Formula, Symmetry, Case, Theory, Remark, Result, measured
Cs2Rb2Cu2PAs, Pm, -, PBEsol, -, effective mass of electrons 0.39 m_0, -
Hf2Mn3Fe, R-3m, +2.25% biaxial strain in the (10-10) plane, PBEsol+DMFT, -, largest long-lived d-shell local moment in the paramagnetic state 0.909 Bohr magnetons; largest instantaneous d-shell magnetic moment 2.224 Bohr magnetons; effective mass enhancement 1.899, -
Al2CaS4, "I422, No. 97", -, GW (G₀W₀@HSE06), -, calculated bandgap 5.72 eV, "Al2CaS4 (Fddd): band gap 4.83 eV (single crystal, 13 K, optical absorption)"
AgNi7, "R-3m, No. 166", -, SevenNet-l3i5 (machine-learned potential), -, lowest zone-centre optic mode frequency (negative when imaginary) 38.30 cm^-1, -
MgO2Sn, "I4mm, No. 107", -, rev-vdW-DF2, -, C13 27.94 GPa; C33 80.40 GPa; C44 13.29 GPa; Poisson's ratio ν_H in the Hill approximation 0.337, -
IrLiMnO6, "P312, No. 149", -, r2SCAN, "doubtful: the average over energy may be far from the value at the Fermi level itself, and can even change the other way", DOS spin polarization near E_F -49.53 %, -
CoPdRuV, "Pmmm, No. 47", -, HSE06, -, bulk elastic modulus 270 GPa, -
wurtzite-stannite CdCu2S4Si, -, (010) in-plane biaxial strain of +1.5%, PBEsol0, -, calculated minimum direct band gap 2.866 eV, "unstrained CdCu2S4Si (Pmn21): optical gap 2.52 eV (at an unstated temperature, by diffuse reflectance spectroscopy)"
Al3MnNi2, "P4/mmm, No. 123", -, r2SCAN, not the ground state; doubtful; without LO-TO splitting, highest Γ-point phonon frequency 354 cm^-1, -
Ru2AgCu3, Amm2, -, PET-OMat-S (machine-learned potential), -, lowest zone-centre optic mode frequency (negative when imaginary) 53.19 cm^-1, -
CoPd2Si4Ti2, "P-3m1, No. 164", -, LDA, -, formation enthalpy -0.52 eV per atom, -
Br3CsPb, "Cmcm, No. 63", +2% axial strain in the [100] direction, N12, -, energy relative to the unstrained structure 0.902 meV/atom; uniaxial stress (tension positive) 0.430 GPa, -
Al5Mo, "P6_322, No. 182", -, PBEsol, -, formation enthalpy -0.24 eV per atom, -
NaFeH3, P63/mmc, spins up-up-down-down, r2SCAN, -, magnetization M 0.00 μB per atom, -
Ca3FeNb2O9, P-3m1, -, r2SCAN, -, atomic volume 12.4 Å3/atom, -
Cu4STe5Zr2, "Cm, No. 8", (001) in-plane biaxial strain of +4.5%, HSE06, -, longest S–X distance (X = first-shell neighbor) 2.703 Å; strain component in the direction normal to (001) -3.080 %, -
Ge2K2Se5, "P2_1/c, No. 14", -, vdW-DF-C09, -, effective mass of electrons 0.36 m_0, -
Ba2FeF6, I4/mmm, -, HSE06, -, magnetization M 0.44 μB per atom, -
Cd3HgSSe3, "P3m1, No. 156", -, r2SCAN, without LO-TO splitting, highest Γ-point phonon frequency 268 cm^-1, -
CSe2, P42/mnm, +0.75% shear strain between [110] and [001], HSE06+D3, doubtful, directionally averaged hole effective mass (harmonic mean) 0.940 m_0, -
stannite CdCu2S4Sn, "I-42m, No. 121", "uniaxial strain ∥ [110]: +1%, transverse dimensions constant", r2SCAN, -, calculated minimum direct band gap 0.281 eV, "unstrained CdCu2S4Sn (stannite, I-42m): band gap 1.29 eV (direct)"
LaMnTiGe2, I-4m2, -, r2SCAN, doubtful, C13 57.71 GPa; C33 139.1 GPa; C44 61.63 GPa; highest spin magnetic moment among all atomic sites 3.688 Bohr magnetons; M_orb for the most magnetic atomic species 0.013 Bohr magnetons; Poisson's ratio ν_H in the Hill approximation 0.252, -
F8IO2Sb, "P2_1/c, No. 14", at 4 GPa, r²SCAN+D3(BJ), -, longest F–X distance (X = first-shell neighbor) 1.871 Å; relative change in volume ΔV/V_0 -13.20 %, -
InN8ScY6, "P2/m, No. 10", -, LDA, -, effective mass of electrons 0.22 m_0, -